Crystal, Space group, System, lab value, Method, Remark, Result
tetragonal BaMgAu2Sn, "I-4m2, no. 119", -, -, HISS, -, lowest optical-branch frequency at the BZ center (negative for an imaginary mode) 57.22 1/cm
rhombohedral MnRu2Al, "R-3m, no. 166", -, -, r²SCAN, -, total magnetic moment per atom 0.00 μB per atom
cubic NaLiSeO4, "F-43m, no. 216", -, -, MN15-L, -, effective mass of electrons 0.74 m_e
orthorhombic Ti2TaCu3, "Pmmm, no. 47", -, -, r²SCAN, doubtful, orientationally averaged unscreened plasma frequency 5.867 eV
tetragonal Cu2GaAlSe4, "I-42m, no. 121", -, -, MACE-MPA-0 (machine-learned potential), -, elastic stiffness c44 34.24 GPa; Voigt-Reuss-Hill Poisson ratio ν_VRH 0.319; longitudinal wave velocity of the polycrystalline aggregate 4.362 km s⁻¹; polycrystalline transverse sound velocity 2.249 km s⁻¹; Debye temperature ΘD from the average sound velocity 265.9 K
tetragonal MoCo3, "I4/mmm, no. 139", -, MoCo3 (P63/mmc): volume = 11.69 Å³/atom (diffraction), EAM (force field), -, cell volume per atom 12.3 Å³ per atom
ZnPb2HgS4, P-42m, on the lattice of ZnCd2HgS4, -, r²SCAN, without LO-TO splitting, highest-frequency Γ mode without LO–TO splitting 369 1/cm
tetragonal HfOSe, "P4/nmm, no. 129", keeping the HfOS lattice, -, HSE, -, theoretical Eg^dir 1.170 eV
trigonal ZrHfAlC, "P-3m1, no. 164", -, -, HSE, -, cell volume per atom 16.9 Å³ per atom
Ba4Bi2O, I4/mmm, -, -, GGA-PBEsol, -, cell volume per atom 36.0 Å³ per atom
orthorhombic Pb3ZnSTe3, "Amm2, no. 38", -, -, GGA-PBEsol, -, enthalpy of formation -0.35 eV atom⁻¹
tetragonal Zn2Be3Te5, "I-4m2, no. 119", -, -, MGGAC, -, theoretical Eg 2.78 eV
rhombohedral NaMgZnBO3Br2, "R3, no. 146", -, -, r²SCAN, -, hole effective mass (harmonic mean over directions) 2.914 m_e
tetragonal LuNi2Si2, "I4/mmm, no. 139", -1% uniaxial strain parallel to [100], -, PET-OMat-S (machine-learned potential), -, lowest optical-branch frequency at the BZ center (negative for an imaginary mode) 135.7 1/cm
hexagonal KGaGe, "P63/mmc, no. 194", -, -, BEEF-vdW, -, cell volume per atom 30.2 Å³ per atom
tetragonal ZrIr2Li, "P4/mmm, no. 123", -, -, GGA-PBEsol, without LO-TO splitting, highest-frequency Γ mode without LO–TO splitting 471 1/cm
rhombohedral Hf2Mo3Cr, "R-3m, no. 166", -, -, WC, -, density of states within about 0.4 eV of the Fermi energy 0.638 states/eV per atom
trigonal CTiV, "P-3m1, no. 164", superlattice with a 4 + 4 repeat, -, r²SCAN, -, density of states within about 0.4 eV of the Fermi energy 0.712 states/eV per atom
HfTaNbC3, P3m1, -, -, GGA-PBEsol, -, bulk elastic modulus 303 GPa
rhombohedral MnS2, "R-3m, no. 166", -, "MnS2 (pyrite, Pa-3): ordered moment = 5 μB (for Mn)", HSE, -, max. atomic spin moment ms 3.441 Bohr magnetons
cubic Mn2IrIn, "F-43m, no. 216", -, -, AM05, not the ground state, total magnetic moment per atom 1.82 μB per atom
ZrPd2In, Fm-3m, -, "band gap = 0 eV (Heusler, a metal, no gap)", sX-LDA, -, theoretical Eg 0.00 eV
rhombohedral Ba2SrLu4O9, "R3, no. 146", -, -, PBEsol+D3(BJ), -, alloy formation enthalpy from the R3 parent compounds Ba3Lu4O9 and Sr3Lu4O9 -11.32 meV atom⁻¹
rhombohedral Y3ScC2, "R-3m, no. 166", -, -, GGA-PBEsol, -, enthalpy of formation -0.36 eV atom⁻¹